Q: What does PET-MAD-S 1.6 (machine-learned potential) give for Hf₅CN₄ (R3̄m)?
A: The V/N is 11.8 Å^3/atom.

Q: What does HSE06 hybrid DFT give for Sn₃SSe₂ (Immm) (remark: doubtful: the step to a band edge, which was taken from another method's bands, may not hold here)?
A: The calculated band-gap energy is 0.00 eV.

Task: estimate the GGA-PBEsol result for intermetallic PtNi₅ (Pmmm) (uniaxial [001] strain of -3%, laterally clamped).
Answer: magnetization M 0.60 μB/atom

Q: What does CHGNet 0.3.0 (machine-learned potential) give for the lithium titanium molybdenum oxide Li₂TiMoO₆ (R3)?
A: The B0 is 68 GPa.

Q: What does GGA-PBE give for Pb7S2Se5 (C2/m) (remark: doubtful)?
A: The hole eff. mass (directional harmonic avg.) is 0.154 m0.

Q: What does r2SCAN meta-GGA give for BiSbSe₃ (C2/m)?
A: The calculated band-gap energy is 0.70 eV.

In the lab, Sb (trigonal, R-3m) shows a bulk modulus of 42 GPa.
Q: What does PBE+D3(BJ) give for bcc Sb?
A: The B0 is 66 GPa.

Task: estimate the GGA-PBE result for ScAlN2 (P-6m2).
Answer: formation enthalpy -1.41 eV atom⁻¹

Task: estimate the SevenNet-0 (machine-learned potential) result for PtPd5Si3 (Amm2) (+2.25% uniaxial strain along [001], other dimensions held).
Answer: energy relative to the unstrained structure 4.698 meV per atom and σ_uniaxial (tensile > 0) 4.412 GPa

Q: What does DFT-LDA give for intermetallic NbVGa₆ (C2/m) (under +6.75% shear between [100] and [010]) (remark: doubtful)?
A: The maximum distance from Ga to its first-shell neighbors is 2.917 Å.

Q: What does DFT-LDA give for the potassium selenide K₂Se₃ (Cmc2₁) ((010)-plane biaxial strain: -2%)?
A: The minimum optical phonon frequency ω_min at the Γ point (imaginary modes negative) is 62.07 cm⁻¹.

Q: What does GGA-PBEsol give for the copper nickel oxide Cu₅NiO₈ (R3̄m) (remark: doubtful)?
A: The V/N is 9.8 Å^3/atom.

Experimentally, unstrained LiC6 (P6/mmm) has a highest zone-centre phonon of 1595 cm⁻¹ (Raman).
Task: estimate the PET-OMAD-S (machine-learned potential) result for the lithium carbide LiC₆ (P6/mmm) ((0001) biaxial strain, ε∥ = +3%, ε⊥ = 0) (remark: without LO-TO splitting).
Answer: highest-frequency Γ mode without LO–TO splitting 1229 cm⁻¹

Q: What does r2SCAN meta-GGA give for FeCoNi2 (Pmm2) (-0.5% uniaxial strain along [001])?
A: The magnetization M is 1.51 μB/atom.

Task: estimate the PBE+D3(BJ) result for MoReS₂Te₂ (P3m1) ((0001)-plane biaxial strain: -4.5%).
Answer: density of states within about 0.2 eV of the Fermi energy 0.316 states/eV per atom, energy relative to the unstrained structure 49.49 meV per atom and average in-plane stress (tensile positive) -9.864 GPa

Q: What does PBE+D3 give for ordered Hg₀.₅Cd₀.₅Se (P3m1)?
A: The formation enthalpy is -0.43 eV atom⁻¹.

Q: What does GW (G0W0 from PBE) give for ordered Ga₀.₅Al₀.₅N (P3m1)?
A: The calculated band-gap energy is 4.16 eV.

Q: What does PBE+D3(BJ) give for ReSSe (R3m)?
A: The unit-cell edge length a is 3.126 Å, the unit cell dimension c is 19.14 Å, the density is 9.142 g cm⁻³ and the mean nearest-neighbor separation is 2.436 Å.

Task: estimate the PW91 result for 3R-CaSi₂ ((0001)-plane biaxial strain: -2.4%).
Answer: density of states within about 0.2 eV of the Fermi energy 0.214 states/eV per atom and ⟨vF⟩ 4.106 10⁵ m/s

As measured, unstrained Ba4Sb2O (I4/mmm) has a = 5.116, c = 17.946 Å (diffraction).
Q: What does r2SCAN meta-GGA give for anti-Ruddlesden-Popper Ba4Sb2O (I4/mmm) (-1.5% uniaxial strain along [110])?
A: The unit-cell edge length a is 5.245 Å, the unit cell dimension c is 18.43 Å, the density is 5.297 g cm⁻³, the mean nearest-neighbor separation is 3.032 Å, the distance from oxygen to the closest atom in its first coordination shell is 2.623 Å and the maximum distance from O to its first-shell neighbors is 2.623 Å.

Q: What does DFT-LDA give for WMoSe4 (P21/m) (+1.2% uniaxial strain along [100])?
A: The V/N is 20.2 Å^3/atom.

Task: estimate the optB88-vdW result for intermetallic HfVRe (Imma) (remark: doubtful: it includes the strain energy of another functional's geometry).
Answer: formation enthalpy -0.41 eV atom⁻¹

Q: What does GGA-PBEsol give for β-Ge₃N₄ (+0.75% [11̄00] uniaxial strain)?
A: The V/N is 12.4 Å^3/atom.

Q: What does PBE+D3(BJ) give for the palladium sulfide PdS₂ (Pbca) (-3% [001] uniaxial strain)?
A: The density of states within about 0.4 eV of the Fermi energy is 0.253 states/eV per atom.

Task: estimate the MACE-MPA-0 (machine-learned potential) result for ordered Ta₀.₄Nb₀.₆P (Immm).
Answer: minimum optical phonon frequency ω_min at the Γ point (imaginary modes negative) -85.61 cm⁻¹

Task: estimate the mBJ result for TiYSc2O6 (R32).
Answer: max. atomic spin moment ms 0.868 μ_B

Q: What does MACE-MPA-0 (machine-learned potential) give for TaSiC₂ (R3m)?
A: The formation enthalpy is 0.05 eV atom⁻¹.

Q: What does MACE-MPA-0 (machine-learned potential) give for the cobalt platinum ruthenium silicide CoPt₂RuSi₄ (Pm) (at a pressure of 1.5 GPa)?
A: The V/N is 14.0 Å^3/atom.

Task: estimate the GGA-PBEsol result for MnBiS2Cl (C2/m) (+2% biaxial strain in the (001) plane).
Answer: magnetization M 1.00 μB/atom

Task: estimate the GFN1-xTB (tight binding) result for AlB₃N₄ (Imm2) (at a pressure of 3 GPa).
Answer: calculated smallest direct gap 1.730 eV

Task: estimate the GGA-PBEsol result for Ag3Li3Ga2 (P-6m2).
Answer: density of states within about 0.2 eV of the Fermi energy 0.344 states/eV per atom

Q: What does AM05 give for the calcium gold nitride Ca₂AuN (Fm3̄m) (at a pressure of 7.5 GPa)?
A: The calculated band-gap energy is 0.23 eV.